First-principles data

HSEsol run on ZrCoAs [F-43m] finished: calculated smallest direct gap = 2.726 eV
GW (G₀W₀@PBE) run on CaC2 [I4/mmm], at 15 GPa finished: calculated smallest direct gap = 3.350 eV
PBE+D3 run on α-quartz silicon dioxide, +2.4% (0001) biaxial strain finished: calculated smallest direct gap = 6.034 eV [lab value: unstrained SiO2 (P42/mnm): optical gap = 8.75 eV (single crystal, 290 K, optical absorption threshold)]
mBJ run on Al2PAs [P-4m2] finished: calculated smallest direct gap = 2.221 eV
HSE06@PBE run on HfSiC₂ [R3m] finished: calculated smallest direct gap = 2.151 eV
GW (G₀W₀@PBE) run on cubic rubidium sulphide finished: calculated smallest direct gap = 4.025 eV
r2SCAN meta-GGA run on thallium bismuth ditelluride [R-3m] finished: calculated smallest direct gap = 0.658 eV
MS2 run on zinc telluride [F-43m] finished: calculated smallest direct gap = 1.607 eV [lab value: band gap = 2.3 eV (zincblende)]
PBE0 run on lithium carbodiimide [I4/mmm], at 3 gigapascals finished: calculated smallest direct gap = 5.742 eV
WC run on lithium gallium oxide [I4₁/amd] finished: calculated smallest direct gap = 3.732 eV [lab value: LiGaO2 (orthorhombic, Pna21): band gap = 5.6 eV]
DFT (PBE) run on zinc-blende beryllium selenide [F-43m], at 8 gigapascals finished: calculated smallest direct gap = 5.064 eV [lab value: BeSe (zincblende, F-43m) at ambient pressure: smallest direct gap = 5.5 eV (direct gap at zone centre)]
SCAN run on In₂AlN₃ [P-3m1] finished: calculated smallest direct gap = 1.628 eV
DFT (PBEsol) run on cubic aluminium antimonide, under uniaxial strain of -1.5% in the [001] direction finished: calculated smallest direct gap = 1.426 eV [lab value: unstrained AlSb (zincblende, F-43m): smallest direct gap = 2.22 eV (298 K, electroreflectance)]
HSE06@PBE run on rutile stannic oxide, -2.4% (001) biaxial strain finished: calculated smallest direct gap = 2.947 eV [lab value: unstrained SnO2 (P42/mnm): band gap = 3.6 eV (300 K, optical)]
GW (G₀W₀@LDA) run on zinc-blende indium(III) phosphide [F-43m], under uniaxial strain of -3% in the [001] direction finished: calculated smallest direct gap = 1.185 eV [lab value: unstrained InP (zincblende, F-43m): band gap = 1.42 eV]
GW (G₀W₀@PBE) run on zinc-blende CdS [F-43m], +2% biaxial strain in the (111) plane finished: calculated smallest direct gap = 1.765 eV [lab value: unstrained CdS (β, zincblende, F-43m): band gap = 2.5 eV]
GW (G₀W₀@PBE) run on InGa₂P₂As [P3m1] finished: calculated smallest direct gap = 1.135 eV
GW (G₀W₀@PBE) run on B3 beryllium sulphide finished: calculated smallest direct gap = 7.234 eV
DFT (PBEsol) run on MgGeN2 [R3m], -1.2% biaxial strain in the (0001) plane finished: calculated smallest direct gap = 0.361 eV [lab value: MgGeN2 (Pna21): band gap = 4.28 eV (film, optical transmittance)]
GW (G₀W₀@PBE) run on zinc-blende GaAs [F-43m], +2.25% shear strain between [110] and [001] finished: calculated smallest direct gap = 1.096 eV [lab value: unstrained GaAs (sphalerite, F-43m): band gap = 1.42 eV (298 K)]
r2SCAN meta-GGA run on K₂NaScF₆ [Fm-3m], lattice fixed to that of K₂NaAlF₆ finished: calculated smallest direct gap = 8.239 eV
GW (G₀W₀@PBE) run on ScInN2 [P-4m2], +1% biaxial strain in the (001) plane finished: calculated smallest direct gap = 2.748 eV
PBE+D4 run on cubic BAs [F-43m], +3% biaxial strain in the (001) plane, other dimensions held finished: calculated smallest direct gap = 2.951 eV [lab value: unstrained BAs (F-43m): smallest direct gap = 4.12 eV (298 K, ellipsometry)]
HSE06@PBE run on minrecordite (CaZnC₂O₆) finished: calculated smallest direct gap = 7.235 eV